- rock-salt calcium sulfide (space group Fm-3m, #225), +1% uniaxial strain along [001]: PBE+D4 cell volume per atom 22.9 Å³/atom; vs observed: unstrained CaS (Fm-3m): volume = 23.03 Å³/atom (diffraction)
- RbO2 (rubidium superoxide) (space group I4/mmm, #139): DFT-PBEsol (remark: doubtful) mean nearest-neighbour distance 1.805 Å, lattice parameter c 6.809 Å; vs observed: a = 4.215, c = 7.004 Å (293 K, X-ray powder diffraction)
- Nb-Al compound NbAl (space group P-3m1, #164): DFT (LDA) DOS within ~0.2 eV of EF 0.693 states/eV per atom, mean Fermi velocity ⟨vF⟩ 4.137 10⁵ m/s
- ceria (CeO2), at 5 GPa: PBE0 theoretical bandgap energy 4.45 eV; vs observed: CeO2 (cubic, Fm-3m) at ambient pressure: band gap = 3.2 eV
- zirconium tungsten carbide (ZrWC) (space group P3m1, #156): DFT-PBEsol lattice constant a 3.115 Å, lattice parameter c 5.039 Å, density ρ 11.26 g/cm³, mean nearest-neighbour distance 2.178 Å
- rhombohedral KNbO3 (space group R3m), -0.75% biaxial strain in the (0001) plane: HSE06@PBE theoretical minimum direct band gap 4.744 eV
- ZnTe (zinc telluride) (space group F-43m, #216), -1.5% biaxial strain in the (001) plane: DFT-PBEsol density ρ 5.822 g/cm³, mean nearest-neighbour distance 2.615 Å, smallest first-neighbour distance of tellurium 2.615 Å, distance from tellurium to the furthest atom in its first coordination sphere 2.615 Å, (001) out-of-plane strain 1.738 %; vs observed: unstrained ZnTe (zincblende, F-43m): density = 5.64 g/cm³
- body-centered cubic tantalum, +2% biaxial strain in the (001) plane: DFT-r2SCAN DOS within ~0.2 eV of EF 1.290 states/eV per atom, mean Fermi velocity ⟨vF⟩ 5.953 10⁵ m/s, unscreened plasma energy averaged over polarisation directions 8.624 eV, ħω_p,ab 8.430 eV, intraband plasma frequency ωp (E ∥ c) 8.999 eV, ⟨ρλ⟩ (orientational average) 4.436 10⁻¹⁶ Ω m²; vs observed: unstrained Ta (Im-3m): plasma energy = 7.2 eV (295 K, Drude fit), plasma energy = 6.2 eV
- ordered Cd0.5Mg0.5Se (space group R3m, #160): PET-OMAD-S (machine-learned potential) elastic modulus C44 11.75 GPa, isotropic Poisson ratio (VRH) 0.377, polycrystalline longitudinal sound velocity 3.853 km s⁻¹, transverse acoustic velocity vT in polycrystalline form 1.712 km s⁻¹, θD^el 191.4 K
- L21 MgNi2Sn: DFT-PBEsol DOS within ~0.2 eV of EF 0.496 states/eV per atom, mean Fermi velocity ⟨vF⟩ 6.500 10⁵ m/s
- Lu-In compound LuIn3 (space group Pm-3m, #221): r2SCAN+rVV10 (remark: doubtful) mean Fermi velocity ⟨vF⟩ 7.378 10⁵ m/s
- ordered Sc0.5Ga0.5N (space group R-3m, #166): DFT-PBEsol incompressibility 219 GPa
- Cs2TiCl6 (cesium hexachlorotitanate) (space group Fm-3m, #225), +0.8% biaxial strain in the (001) plane: DFT-PBEsol cell volume per atom 29.5 Å³/atom; vs observed: unstrained Cs2TiCl6 (Fm-3m): volume = 29.64 Å³/atom (diffraction)
- Li-Pt-In compound Li2PtIn (space group F-43m, #216): DFT-PBEsol DOS within ~0.2 eV of EF 0.353 states/eV per atom, mean Fermi velocity ⟨vF⟩ 8.804 10⁵ m/s, VRH shear modulus G 24.34 GPa, modulus of elasticity (Hill average) 66.43 GPa, elastic modulus C11 92.54 GPa, elastic modulus C12 76.27 GPa
- antifluorite rubidium telluride: DFT-HSE06 theoretical minimum direct band gap 2.804 eV
- hexagonal zinc sulfide, +0.5% uniaxial strain along [0001]: PBEsol on HSE06 bands + spin-orbit coupling mean mobility of electrons over crystal directions at 300 K 457.1 cm²/(V s), electron mobility parallel to the applied stress at 300 K 478.1 cm²/(V s), μn (⊥ stress, avg., 300 K) 446.5 cm²/(V s), isotropically averaged hole mobility (T = 300 K) 41.22 cm²/(V s), μp (∥ stress, 300 K) 30.06 cm²/(V s), average μh normal to the stress axis at 300 K 46.80 cm²/(V s); vs observed: unstrained ZnS (phase not stated): electron mobility = 180 cm²/(V s) (300 K, high-purity), hole mobility = 10 cm²/(V s) (single crystal, 300 K)
- MgZnO2 (space group P-6m2), +2% uniaxial strain along [1-100], other dimensions held: HSE06@PBE theoretical bandgap energy 2.91 eV; vs observed: Mg0.5Zn0.5O (alloy): band gap = 4.5 eV (film)
- NbRhCo2 (space group P4/mmm): DFT-PBEsol cell volume per atom 12.5 Å³/atom
- B2 MgAg, +4.5% biaxial strain in the (001) plane: DFT (LDA) DOS within ~0.2 eV of EF 0.281 states/eV per atom, mean Fermi velocity ⟨vF⟩ 12.68 10⁵ m/s, ΔE vs. the undeformed cell 20.71 meV/atom
- NaNCO (space group R3m, #160), +0.75% biaxial strain in the (0001) plane: MACE-MPA-0 (machine-learned potential) cell volume per atom 15.2 Å³/atom; vs observed: unstrained NaNCO (R3m): volume = 13.93 Å³/atom (diffraction)
- barium silver arsenide (BaAgAs) (space group P63/mmc, #194): PET-OMAD-S (machine-learned potential) incompressibility 49 GPa
- rock-salt scandium monosulfide (space group Fm-3m, #225): SCAN DOS within ~0.4 eV of EF 0.468 states/eV per atom
- argutite (germanium dioxide): DFT-PBEsol VRH shear modulus G 132.5 GPa, modulus of elasticity (Hill average) 333.4 GPa, elastic modulus C11 293.1 GPa, elastic modulus C12 171.9 GPa, elastic modulus C13 166.6 GPa, elastic modulus C33 533.9 GPa; vs observed: shear modulus = 150.8 GPa (rutile structure, 298 K, isotropic average), Young's modulus = 378 GPa (tetragonal, isotropic average), C11 = 337.2 GPa (single crystal, ultrasonics), C12 = 188.2 GPa (single crystal, ultrasonics), C13 = 187.4 GPa (single crystal, ultrasonics), C33 = 599.4 GPa (rutile structure, 298 K)
- omega-titanium, -0.5% uniaxial strain along [1-100]: DFT (LDA) DOS within ~0.2 eV of EF 0.977 states/eV per atom, mean Fermi velocity ⟨vF⟩ 2.462 10⁵ m/s, ΔE vs. the undeformed cell 0.269 meV/atom, axial stress under uniaxial loading (tensile positive) -0.759 GPa